First-principles data

LDA gives Bi4 Ge1 Te7 in P-3m1, no. 164 (at 4 GPa) a calculated band gap of 0.34 eV. In the lab, Bi4 Ge1 Te7 (layered, alternating Bi2Te3 quintuple and GeBi2Te4 septuple layers, PbBi4Te7 type, P-3m1) at ambient pressure shows a band gap of 0.17 eV (single crystal, 23 K, ARPES). HSE06 gives AlBAs2 in R3m a calculated band gap of 1.19 eV.